Calculated properties

tetragonal pentamolybdenum trisilicide | LAK | formation energy from the elements -0.4 eV per atom; vs expt.: formation enthalpy -285 kJ/mol (298 K)
CdCl₂ (cadmium dichloride) (R3̄m), after r2SCAN+rVV10 structural relaxation | HSE06 with spin-orbit coupling | calculated E_g^dir 5.10 eV; vs expt.: band gap 6.4 eV (single crystal, near-normal-incidence reflectance)
α-dibismuth trimolybdenum dodecaoxide | BEEF-vdW (remark: it relaxed far from the starting structure) | cell parameter a 7.613 Å | cell parameter along the b axis 12.198 Å | unit cell dimension c 11.947 Å | ∠(a, c) 108.55 °
KZn4(BO3)3 (P2/c), on the r2SCAN structure | r2SCAN with independent particles and HSE06's gap, where absorption reaches 1 per μm | calculated opt. band gap 5.43 eV
CuF (copper monofluoride) (F4̄3m) | PBE | formation energy from the elements -0.8 eV per atom
rocksalt rubidium hydride | vdW-DF2 | formation energy from the elements -0.3 eV per atom; vs expt.: formation enthalpy -12 kcal/mol (rock-salt, 298 K)
rutile-type iridium(IV) oxide | revTPSS | atomic volume 11 A^3/atom; vs expt.: volume 10.68 Å³/atom (diffraction)
NbFeSb (niobium iron antimonide) (F4̄3m) | revPBE+D3 | μ_spin(Nb) 0.00 μ_B | μ_spin(Fe) 0.00 μ_B
α-lithium zinc orthophosphate | r2SCAN | static dielectric constant ε_0 6
GaBr3 (P21/c) | MACE-MPA-0 (a learned potential that was trained on PBE), at its own relaxed structure and not DFT's | formation energy from the elements -0.8 eV per atom; vs expt.: GaBr3 (phase not stated): formation enthalpy -386.6 kJ/mol (298 K)
URu₂Si₂ (I4/mmm) | revPBE | μ_spin(U) 1.89 μ_B; vs expt.: ordered moment 0.03 μB (CeCu2Si2 type, for U)
GdSi (Pnma) | HSE06+D3 | cell parameter a 7.823 Å | cell parameter along the b axis 3.809 Å | unit cell dimension c 5.670 Å; vs expt.: a = 7.973, b = 3.858, c = 5.753 Å (diffraction, on the paper's own axes)
KAg₂SbS₃ (P1̄) | BLYP | calculated E_g^dir 1.71 eV
BaSO4 (Pnma) | PBEsol | cell parameter a 8.847 Å | cell parameter along the b axis 5.419 Å | unit cell dimension c 7.133 Å; vs expt.: a = 8.884, b = 5.456, c = 7.157 Å (diffraction, on the paper's own axes)
Eu₂W₃O₁₂ (europium(III) tungstate) (C2/c) | r2SCAN+rVV10 | μ_spin(Eu) 5.94 μ_B
MnP-type rhodium monogermanide | r2SCANh | cell parameter a 5.656 Å | cell parameter along the b axis 3.265 Å | unit cell dimension c 6.442 Å; vs expt.: a = 5.7, b = 3.25, c = 6.48 Å (diffraction, on the paper's own axes)